First-principles data

Q: What does GGA-PBE give for orthorhombic MgBrF5 in Imma, #74?
A: The volume is 17.7 Å³ per atom.

Q: What does r2SCAN+U give for cubic VBr2 (vanadium(II) bromide) in Fd-3m, #227?
A: The volume is 26.5 Å³ per atom.

Q: What does r²SCAN give for orthorhombic Na2PdO2 in Immm, #71?
A: The formation energy is -1.24 eV per atom.

Task: estimate the HSE result for triclinic BiOF (bismuth oxyfluoride) in P1, #1.
Answer: computed band gap 4.43 eV
Experiment gives BiOF (P4/nmm) a band gap of 3.4 eV.

Task: estimate the r²SCAN result for monoclinic AgHgAuS2 in P21, #4.
Answer: shear modulus 13 GPa and Young's modulus 37 GPa

Task: estimate the r²SCAN result for orthorhombic RhBe2 in Cmcm, #63.
Answer: formation energy -0.59 eV per atom

Q: What does HSE give for LiCuGa2Se4 in Pc?
A: The computed least direct gap is 2.23 eV.

Q: What does r²SCAN give for monoclinic Rh3PS4 in Cc, #9?
A: The bulk modulus is 154 GPa.

Q: What does r²SCAN give for Li2TiSiO5 in P1?
A: The volume is 10.0 Å³ per atom.

Task: estimate the HSE result for Na2ZrCl6 in Pnnm.
Answer: computed band gap 4.85 eV

Task: estimate the GGA-PBE result for Sr2Fe2O5 in Ima2.
Answer: volume 13.8 Å³ per atom
As measured, it has a volume of 13.57 Å³/atom (diffraction).

Task: estimate the r2SCAN+U result for orthorhombic RbKFeCl5 in Pmmm, #47.
Answer: density 2.48 g/cm³ and energy above competing phases 18 meV/atom